Simulation summary

Within PBEsol, the (010) surface of CoPtNiAl3 (Amm2) (4.1 Å film) is found to have a mean density of states in a window of roughly ±0.2 eV centred on E_F of 0.733 states/eV per atom and a maximum spin magnetic moment on a single atom of 0.000 Bohr magnetons.

The (10-11) surface of Hf2N2Se (P-3m1) (8.4 Å film) was studied in PET-OMat-S (machine-learned potential), where its specific surface energy equals 1.69 J/m^2.

The (100) face of tetragonal TiNbO4 (I-4m2) (5.9 Å thick layer) was studied in PBEsol, where its average nearest-neighbor distance equals 1.900 Å, its geometric slab thickness excluding atomic radii equals 4.542 Å and its shortest interatomic distance d_min equals 1.797 Å.

Within PBE, a neutral Ni-on-V antisite in D022 VNi3 (I4/mmm) (36-atom cell, Ni-rich) is found to have an E_f of 0.17 eV.

A neutral Ca vacancy in Ca2Pd3Ge (R-3m) (24-atom cell, from the pure elements) was studied in MACE-MPA-0 (machine-learned potential), where its E_f equals 1.50 eV.

Within B3LYP, a neutral vacancy on the N sublattice in layered hexagonal AlN (32 atoms/cell) is found to have a computed maximum gap around the Fermi energy of 2.841 eV and a computed HOMO-LUMO energy gap ΔE_HL of 0.000 eV. Experimentally, undoped AlN (2H, P63mc) has a band gap of 6.2 eV (300 K).

The (110) face of orthorhombic ordered SnS1.5Se0.5 (Imm2) (15.7 Å thick layer) was studied in PBEsol, where its electron affinity χ equals 5.35 eV.

The (100) face of rutile VO2 (11.5 Å thick layer) was studied in PBE, where its E_vac − E_F equals 5.82 eV. Experiment gives VO2 (P21/c) a work function of 4.81 eV.

Within PBE, N substituting for O (next to 3 Si) in SnSi3O8 (C2/m) (6.25% N) is found to have a M_tot per cell of 0.999 Bohr magnetons and a maximum spin magnetic moment on a single atom of 0.571 Bohr magnetons.

Within rSCAN, rhombohedral ordered AlP0.5Sb0.5 (R3m) is found to have a computed bandgap energy of 0.77 eV.

Within PBEsol, the (100) face of tetragonal Pd4S (P-421c) (7.7 Å thick layer) is found to have a mean density of states in a window of roughly ±0.2 eV centred on E_F of 0.634 states/eV per atom.

A neutral vacancy on the K sublattice in tetragonal KNi2Se2 (I4/mmm) (25 atoms/cell) was studied in AM05, where its mean density of states in a window of roughly ±0.4 eV centred on E_F equals 1.134 states/eV per atom.

Within PBE, a neutral Zr vacancy (site 1 of 2) in HfZr2TiO8 (Pm) (24-atom cell) (remark: doubtful) is found to have a M_tot per cell of 0.212 Bohr magnetons and a maximum spin magnetic moment on a single atom of 0.269 Bohr magnetons.

Within HSE06@PBE, the (001) face of monoclinic KSbS2 (C2/c) (5.9 Å thick layer) is found to have a VBM depth below vacuum of 5.38 eV.

A substitutional S impurity at the Se site in cubic ordered Cd0.75Zn0.25Se (P-43m) (1-in-16 replacement) was studied in PET-OMat-S (machine-learned potential), where its substitution energy equals -0.05 eV.

Within PBE0@PBE, the (101) face of tetragonal ordered Mg0.5Zn0.5O (I41/amd) (7.7 Å thick layer) is found to have a computed bandgap energy of 3.81 eV. As measured, Mg0.5Zn0.5O (alloy, P63mc) has a band gap of 4.5 eV (film).

An isolated sheet of monoclinic Hf3SSe5 (Cm) (3 ML) was studied in PBE+D3(BJ), where its computed minimum direct band gap equals 0.626 eV.

cubic BaSrTi2O6 (Fm-3m) was studied in PBE0, where its computed bandgap energy equals 4.02 eV. Measurements on Ba0.5Sr0.5TiO3 (alloy, Pm-3m) find an optical gap of 3.05 eV (film, spin-coated at 5500 rpm on Si(100), annealed 850 C, reflectance Tauc plot).

Within PBE+D3(BJ), P substituting for Se in WSSe (P-6m2) (1 in 8) is found to have a substitution energy of 1.25 eV.

HgZnSeS (R3m) was studied in r2SCAN+D3(BJ), where its shear modulus (VRH average) equals 20.04 GPa, its aggregate Young's modulus Y (VRH) equals 54.25 GPa, its C11 equals 86.81 GPa, its C12 equals 43.91 GPa, its C13 equals 45.22 GPa and its C33 equals 119.5 GPa.

Within PBE, C11b Hf2Cu is found to have a unit cell dimension a of 3.177 Å, a c-axis lattice parameter of 11.18 Å, a crystal density of 12.38 g/cm3, an average nearest-neighbor distance of 2.848 Å and a shortest interatomic distance d_min of 2.848 Å. Experiment gives Hf2Cu (I4/mmm) a = 3.17, c = 11.133 Å (X-ray powder diffraction).

Within PBE+D3(BJ)+SOC, rhombohedral Bi2Se3 (remark: doubtful: it includes the strain energy of another functional's geometry) is found to have a formation energy from the elements of -0.33 eV atom⁻¹. Experimentally, it has a formation enthalpy of -0.29 eV/atom (tetradymite type, 273 K).

orthorhombic ordered W0.5Mo0.5 (Cmme) was studied in PBE, where its mean density of states in a window of roughly ±0.2 eV centred on E_F equals 0.556 states/eV per atom and its mean Fermi velocity ⟨v_F⟩ equals 7.379 10⁵ m/s.

Fe substituting for Co (site 3 of 3) in PdCo5 (P-6m2) (20% Fe) was studied in PBE, where its unit cell dimension a equals 2.576 Å, its c-axis lattice parameter equals 12.44 Å, its mean distance between the dopant and its 12 nearest neighbours equals 2.599 Å and its change in average atomic volume equals 1.569 %.